Simulation summary

compound	space group	case	lab value	method	remark	result
InGaNSb	P3m1	-	-	DFT (PBEsol)	-	near-Fermi-level density of states (DOS, window half-width ≈ 0.2 eV) 0.215 states/eV per atom
CdHgO2	P4/mmm	-	-	DFT (PBE)	-	near-Fermi-level density of states (DOS, window half-width ≈ 0.2 eV) 0.159 states/eV per atom; mean Fermi velocity ⟨v$_{F}$⟩ 3.476 10⁵ m/s
Cu$_{2}$O	R-3m	uniaxially strained by +2.4% along [1-100]	unstrained Cu2O (cuprite, Pn-3m): highest zone-centre phonon = 605 cm⁻¹ (single crystal, infrared reflectance with Kramers-Kronig transformation)	DFT (PBEsol)	without LO-TO splitting	highest Γ-point phonon frequency 690 cm⁻¹
TiNb$_{3}$Ru$_{8}$Al$_{4}$	R-3m	-	-	PET-OMat-S (machine-learned potential)	-	volume 14.7 Å3/atom